crystal, symmetry, lab value, functional, volume [Å³ per atom]
FeSrB, No. 129, -, PBEsol, 19.7
TiGeO4, C2/m, -, rigid-ion Morse (force field), 10.8
ZrHf3P3O, No. 74, -, r2SCAN, 16.4
Ga3InP3As, No. 160, -, SevenNet-l3i5 (machine-learned potential), 22.9
PtCaGeSi2, No. 107, -, PBEsol, 18.1
zinc carbodiimide, No. 166, "ZnCN2 (I-42d): volume = 13.16 Å³/atom (293 K, diffraction)", PET-MAD-S 1.6+D3(BJ) (machine-learned potential), 10.4
ScSbSe3, No. 11, -, HSE06+D3, 26.6
Sr3Sn2GeF18, Immm, -, SevenNet-0 (machine-learned potential), 20.6
AgCuRu6Ti8, No. 42, -, PET-OMat-S (machine-learned potential), 14.9
AsP5, No. 8, -, HSE06+D3, 20.5
Sr4SiGeF16, No. 12, -, PET-MAD-S 1.6 (machine-learned potential), 14.5
SnPtTe, No. 29, -, PET-OMAD-S (machine-learned potential), 22.9